DFT-HSE06 gives a (11-20)-oriented surface of CsCdBiBr6 (P312) (14.5 Å thick film) an EA of 3.36 eV.
DFT (LDA) predicts that an aluminum atom occupying a germanium lattice site (AlGe) in SrCd2Ge2 (I4/mmm) (site fraction 1/10) has an average DOS within approximately ±0.4 eV of the Fermi level of 0.321 states/eV per atom.
BEEF-vdW gives Mg2Y2Rh4Sn3Si (Cm) (remark: doubtful: it includes the strain energy of another functional's geometry) an E_f of -0.68 eV atom⁻¹.
DFT-HSE06 predicts that the (110) surface of CrPd4 (I4/m) (4.3 Å film) (remark: not the ground state) has a total magnetic moment per atom of 0.82 μB/atom.
DFT-r2SCAN predicts that a neutral nitrogen vacancy defect (VN) (next to 6 Ta) in TaNbN (P-3m1) (cell size N_atoms = 24) has an average DOS within approximately ±0.4 eV of the Fermi level of 0.510 states/eV per atom.
DFT-HSE06 gives NaLa2TlSe2S2 (P2/m) an orientationally averaged effective hole mass (harmonic average) of 0.322 m₀ and an enthalpy of mixing ΔH_mix from the P2/m end members NaLa2TlSe4 and NaLa2TlS4 of 9.426 meV/atom.
optB88-vdW predicts that SnCoGe (F-43m) (remark: doubtful: it includes the strain energy of another functional's geometry) has an E_f of 0.09 eV atom⁻¹.
DFT-PBEsol predicts that the (110) surface of YZrCo2 (P4/mmm) (4.5 Å film) has a total magnetic moment per atom of 0.00 μB/atom.
DFT-PBEsol gives a neutral ruthenium vacancy defect (VRu) in Ru2CoPtAl4 (Cmmm) (cell size N_atoms = 32) an average DOS within approximately ±0.4 eV of the Fermi level of 0.434 states/eV per atom, a spin polarization near the Fermi level of 1.81 %, a net spin magnetic moment per cell of 0.830 μB and a largest on-site spin moment of 0.331 μB.
HISS+SOC predicts that a (11-20)-oriented surface of MgHfAs2 (R-3m) (7.6 Å thick film) has a theoretical electronic band gap of 1.01 eV.
mBJ gives Ca3MgS3O (Amm2) a conduction-band effective mass of 0.61 m₀.
DD-r2SCANH gives NaNbO3 (Pmc21) a theoretical largest Eg near the Fermi energy of 4.326 eV and a theoretical HOMO-LUMO gap of 4.326 eV. In experiments on NaNbO3 (Pmc21), the optical gap is 3.52 eV (at an unstated temperature, from a diffuse-reflectance Tauc plot, on a powder).
DFT-HSE06 predicts that a lead atom occupying a silicon lattice site (PbSi) (3-fold site) in Sc2FeSi2 (C2/m) (site fraction 1/12) has an average DOS within approximately ±0.4 eV of the Fermi level of 0.375 states/eV per atom.
r2SCAN+SOC predicts that TaNb2W3 (P4/mmm) has an E_f of -0.05 eV atom⁻¹.
BEEF-vdW gives a (11-20)-oriented film of HfAgZn (approximately 9 Å thick, with In on the outermost Ag sites) a theoretical electronic band gap of 0.00 eV.
SevenNet-l3i5 (machine-learned potential) predicts that Pb4SeS2 (C2/m) has a highest Γ-point phonon frequency of the simulation cell of 211.7 cm-1 and an enthalpy of mixing ΔH_mix from the R-3m end members Pb4S3 and Pb4Se3 of 1.124 meV/atom.
DD-r2SCANH gives Zn2HfO4 (Imma) a theoretical largest Eg near the Fermi energy of 4.788 eV and a theoretical HOMO-LUMO gap of 4.788 eV.
HSE12s predicts that Ca2MgZnN (P4/mmm) has a transverse acoustic velocity vT in polycrystalline form of 3.542 km/s and an elastic-constant Debye temperature TD of 425.1 K.
DFT-PBEsol gives Co4Cu3 (R-3m) (remark: without LO-TO splitting) a highest optical phonon frequency at Γ of 312 cm-1.
rev-vdW-DF2 gives a rhenium atom occupying a tantalum lattice site (ReTa) in α-Ta2C (P-3m1) (site fraction 1/18) an average DOS within approximately ±0.4 eV of the Fermi level of 0.313 states/eV per atom.
HSEsol gives a neutral titanium-on-nickel antisite (TiNi) in HfTiNi4 (F-43m) (cell size N_atoms = 24) an average DOS within approximately ±0.4 eV of the Fermi level of 0.628 states/eV per atom.
DFT-HSE06 predicts that a (110)-oriented surface of TaNbMo2 (P4/mmm) (4.5 Å thick film) has a work function of 4.52 eV.
DFT-HSE06 gives a (010)-oriented surface of Hf3BSe3 (P21/m) (7.1 Å thick film) (remark: doubtful) a theoretical min. direct gap of 0.500 eV.
r2SCAN+D3(BJ) gives a sheet of TaWS3Se (Cm) (3 layers) (remark: doubtful) a work function of 6.00 eV.
HISS predicts that CoCu3 (C2/m) has a theoretical electronic band gap of 0.00 eV.
DFT-r2SCAN predicts that Ti4SnBiN2 (P-6m2) has an average DOS within approximately ±0.2 eV of the Fermi level of 0.589 states/eV per atom.
AM05 gives a (010)-oriented surface of ZrGa2 (Cmmm) (19.2 Å thick film) (remark: doubtful: it includes the strain energy of another functional's geometry) a specific surface energy of 1.42 J m⁻².
DFT-r2SCAN predicts that the (110) surface of Cr3Si4 (I4/mmm) (4.3 Å film) has a specific surface energy of 1.78 J m⁻².
r2SCAN+D3(BJ) predicts that As substituting for Te (site 1 of 4) in ZrSeTe (Cm) (1 in 12) has a substitutional energy of 1.06 eV.
DFT-HSE06 gives a neutral chromium vacancy defect (VCr) in hollandite KCr4O8 (cell size N_atoms = 26) an average DOS within approximately ±0.4 eV of the Fermi level of 0.024 states/eV per atom, a spin polarization near the Fermi level of 100 %, a net spin magnetic moment per cell of 12 μB and a largest on-site spin moment of 1.911 μB.
DFT-r2SCAN gives a (010)-oriented surface of Y3Sc2AlN6 (C2/m) (14.7 Å thick film) an EA of 2.20 eV.
MACE-MPA-0 (machine-learned potential) gives In3PAs2 (Pm) an isotropic shear modulus μ (Hill approximation) of 23.19 GPa, an E_VRH of 61.42 GPa, a Poisson's ratio (Hill) of 0.324 and a Vickers hardness (empirical model) of 3.502 GPa.